Computed values

Task: estimate the DFT-PBEsol result for alpha-AlNaO$_{2}$ (R$\bar{3}$m, rhombohedral) (uniaxial strain ∥ [1$\bar{1}$00]: -0.5%).
Answer: electron effective mass m* 0.39 mₑ

Q: What does PBE+D3 give for cubic InAu (Pm$\bar{3}$m, cubic)?
A: The density of states within about 0.2 eV of the Fermi energy is 0.446 states/eV per atom and the average band velocity magnitude at E$_{F}$ is 10.55 10⁵ m/s.

Task: estimate the PBE+D3(BJ) result for In4Se3S (Cm).
Answer: atomic volume 29 Å³ per atom

Task: estimate the DFT-PBEsol result for NaCl-type MgSe.
Answer: ν$_{VRH}$ 0.222, polycrystalline longitudinal sound velocity 5.428 km/s, aggregate shear-wave velocity V$_{S}$ 3.245 km/s and Debye temperature Θ$_{D}$ from the average sound velocity 392.4 K

Task: estimate the DFT-r2SCAN result for tetragonal VPbGe$_{2}$ (P4/mmm, tetragonal).
Answer: magnetization M 0.4 Bohr magnetons per atom

Q: What does DFT-PBEsol give for LiI (P63mc) (-2.25% biaxial strain in the (0001) plane, other dimensions held)?
A: The electron effective mass m* is 0.33 mₑ.

Task: estimate the rigid-ion Morse (force field) result for rhombohedral ordered MgSn$_{0.5}$Ge$_{0.5}$O$_{3}$ (R3, rhombohedral) ((11$\bar{2}$0) in-plane biaxial strain of +1%).
Answer: atomic volume 11 Å³ per atom

Task: estimate the DFT-PBEsol result for Ge3C (R3m).
Answer: atomic volume 17 Å³ per atom

Q: What does DFT-PBEsol give for vacancy-ordered double perovskite Cs$_{2}$TeCl$_{6}$ (Fm$\bar{3}$m, cubic) ((001) in-plane biaxial strain of +1%)?
A: The atomic volume is 32 Å³ per atom.
In the lab, unstrained Cs2TeCl6 (Fm-3m) shows a volume of 31.65 Å³/atom (diffraction).

Q: What does MACE-MPA-0 (machine-learned potential) give for monoclinic Bi$_{2}$Sn$_{6}$AuCu (C2, monoclinic)?
A: The softest optical mode frequency at q = 0 (negative if unstable) is 25.05 cm⁻¹.

Task: estimate the DFT-r2SCAN result for B11 AgZr (P4/nmm, tetragonal) (remark: without LO-TO splitting).
Answer: maximum zone-center phonon frequency (no LO-TO splitting) 211 cm⁻¹

Q: What does DFT-PBEsol give for tetragonal HfGeO$_{4}$ (P$\bar{4}$m2, tetragonal)?
A: The electron effective mass m* is 0.24 mₑ.

Task: estimate the DFT-PBE result for rhombohedral ordered Ga$_{0.5}$Al$_{0.5}$As$_{0.5}$Sb$_{0.5}$ (R3m, rhombohedral).
Answer: softest optical mode frequency at q = 0 (negative if unstable) 56.51 cm⁻¹

Q: What does PBE+D3(BJ) give for ZrTiS2Se2 (Pm) (-1.2% biaxial strain in the (100) plane)?
A: The a-axis length is 5.816 Å, the cell parameter along the b axis is 3.513 Å, the lattice constant c is 6.086 Å, the density ρ is 4.822 g/cm³, the nearest-neighbor distance averaged over all atoms is 2.486 Å and the d$_{min}$(Se–first shell) is 2.566 Å.

Task: estimate the DFT-PBE result for rhombohedral MgO$_{2}$ (R$\bar{3}$m, rhombohedral) (under +5.4% shear between [1$\bar{1}$00] and [0001]).
Answer: nearest-neighbor distance averaged over all atoms 1.688 Å, d$_{min}$(O–first shell) 1.487 Å and distance from oxygen to the furthest atom in its first coordination sphere 1.487 Å

Task: estimate the DFT-PBE result for monoclinic ordered Na$_{0.5}$Li$_{0.5}$NiO$_{2}$ (C2/m, monoclinic) ((001) in-plane biaxial strain of +2%, no out-of-plane cell relaxation).
Answer: magnetization M 0.2 Bohr magnetons per atom